PBE+U run on Al2Co2CdO7 (C2/c) finished: magnetic moment = 0.00 μB per atom
PBE+U run on CaCr2SiO6 (C2) finished: magnetic moment = 0.60 μB per atom
r2SCAN meta-GGA run on Co3CrBi4O12 (R3) finished: magnetic moment = 0.12 μB per atom
PBEsol+U run on rhombohedral BiFeO3 (R3c), at 8 GPa finished: magnetic moment = 0.00 μB per atom; vs expt.: BiFeO3 (perovskite): saturation moment per atom = 0.01 μB (in a saturating field, 5 K, weak ferromagnetism of canted antiferromagnet, epitaxial film, SQUID magnetometry)
r2SCAN meta-GGA run on Ni3Pd2Fe4Mn (P4mm) finished: magnetic moment = 1.88 μB per atom
PBE+U run on TiMnO3 (R3c), under 4 GPa pressure finished: magnetic moment = 0.00 μB per atom
rev-vdW-DF2 run on NiAgCo (P3m1), ε_[0001] = -2.25%, uniaxial (remark: doubtful) finished: magnetic moment = 0.00 μB per atom
r2SCAN meta-GGA run on AlMn2B2 MAB phase finished: magnetic moment = 0.19 μB per atom
r2SCAN meta-GGA run on VPt3 (Pm-3m) finished: magnetic moment = 0.35 μB per atom; vs expt.: saturation moment per atom = 0.025 μB (4.2 K, high-field magnetization to 150 kOe)
PBEsol+U run on cubic Gd2O3 finished: magnetic moment = 2.80 μB per atom
DFT (PBE) run on CuCs3F5 (P4/mbm), ε_[110] = +3%, uniaxial finished: magnetic moment = 0.11 μB per atom
r2SCAN meta-GGA run on AlCoCu (Pmmm), same cell size and shape as CuRhAl finished: magnetic moment = 0.18 μB per atom
WC run on VZn4N4 (P-43m) finished: magnetic moment = 0.11 μB per atom
DFT (PBEsol) run on AlCo (R-3m), ε_[11-20] = -0.75%, uniaxial finished: magnetic moment = 0.31 μB per atom
DFT (PBE) run on B2 AlFe, -1% biaxial strain parallel to (110) finished: magnetic moment = 0.35 μB per atom
PW91 run on CrBi2S2Te2, sheet finished: magnetic moment = 0.57 μB per atom